First-principles data

HSE03 predicts that tetragonal Zr4CaBa3O12 (No. 111) has a calculated VBM–CBM gap of 4.66 eV.
PBE predicts that the (11-20) surface plane of hexagonal niobium carbide (NbC) (No. 194) (7.8 Å thick layer) has a calculated VBM–CBM gap of 0.00 eV. Experimentally, bulk NbC (NaCl type, Fm-3m) has a band gap of 0 eV (a metal, no gap).
PBE0@PBE predicts that NaAgCl2 (Pmmn) has a calculated VBM–CBM gap of 4.51 eV.
HSE06@PBE gives the (010) surface plane of monoclinic SnSiO4 (No. 7) (5.3 Å thick layer) a calculated VBM–CBM gap of 4.53 eV.
HSE06@PBE predicts that the (11-20) surface of LaYO3 (P3m1) (3.8 Å film) has a calculated VBM–CBM gap of 4.29 eV.
HSE06 predicts that hexagonal tungsten disilicide (No. 180) has a calculated VBM–CBM gap of 0.50 eV. In the lab, WSi2 (hexagonal, P6222) shows a band gap of 0.4 eV (film, thermal gap from intrinsic region above 800 K, metastable phase, sheet resistivity vs temperature).
LDA (VWN) gives tetragonal PbCsBr2Cl (No. 123) a calculated VBM–CBM gap of 1.56 eV. In experiments on PbCsBr2Cl (phase not stated), the band gap is 2.57 eV (polycrystal).
WC gives the (111) surface plane of cubic Al3Rh (No. 221) (13.3 Å thick layer) a calculated VBM–CBM gap of 0.00 eV.
LDA predicts that a 2D sheet of rhombohedral In2SeS (No. 160) (number of layers: 3) has a calculated VBM–CBM gap of 0.81 eV.
optB88-vdW gives a 2D sheet of monoclinic Pd2TeSe3 (No. 4) (number of layers: 2) a calculated VBM–CBM gap of 0.56 eV.
WC gives Sn3SiO8 (C2/m) a calculated VBM–CBM gap of 0.77 eV.
r2SCAN predicts that the (11-20) surface plane of trigonal strontium digermanide (SrGe2) (No. 164) (8.4 Å thick layer) has a calculated VBM–CBM gap of 0.00 eV.
LDA (VWN) predicts that tetragonal tellurium (Te) (No. 123) has a calculated VBM–CBM gap of 0.00 eV. In the lab, Te (P3121) shows a band gap of 0.34 eV (300 K).
HSE06@PBE gives a 2D sheet of rhombohedral BiSbSe2Te (No. 160) (number of layers: 2) a calculated VBM–CBM gap of 1.13 eV. Measurements on bulk BiSbSe2Te (tetradymite solid solution, R-3m) find a band gap of 0.3 eV (77 K, scanning tunneling spectroscopy).
LDA gives cubic Ga4MgCdO8 (No. 216) a calculated VBM–CBM gap of 2.49 eV.
r2SCAN+rVV10 gives galena (lead sulfide) a calculated VBM–CBM gap of 0.59 eV. Measurements on it find a band gap of 0.42 eV (NaCl type, 300 K, direct).
PBE+D3(BJ) gives the (11-20) surface plane of rhombohedral Ga4InAs4Sb (No. 160) (8.3 Å thick layer) a calculated VBM–CBM gap of 0.91 eV.
LDA gives a thin (100)-oriented layer of MoWTa (~8 Å thick, indexed on the ordered crystal's axes) a calculated VBM–CBM gap of 0.00 eV.
PBEsol gives the (11-20) surface plane of CuPt-ordered GaInSb2 (8.9 Å thick layer) a calculated VBM–CBM gap of 0.63 eV. Measurements on bulk Ga0.5In0.5Sb (alloy, F-43m) find a band gap of 0.43 eV.
B3LYP predicts that orthorhombic AlBN2 (No. 31) has a calculated VBM–CBM gap of 6.11 eV.
PBE0@PBE predicts that the (010) surface of Al3GaP4 (Cm) (7.7 Å film) has a calculated VBM–CBM gap of 3.25 eV.
PBE0@PBE gives a thin (110)-oriented layer of indium arsenide (InAs) (~13 Å thick, outermost As replaced by Sb) a calculated VBM–CBM gap of 1.28 eV.
PBEsol gives the (11-20) surface plane of rhombohedral ZnCoAsBr (No. 160) (7.0 Å thick layer) a calculated VBM–CBM gap of 0.00 eV.
PBEsol predicts that AgScS2 (R3m) has a calculated VBM–CBM gap of 1.15 eV.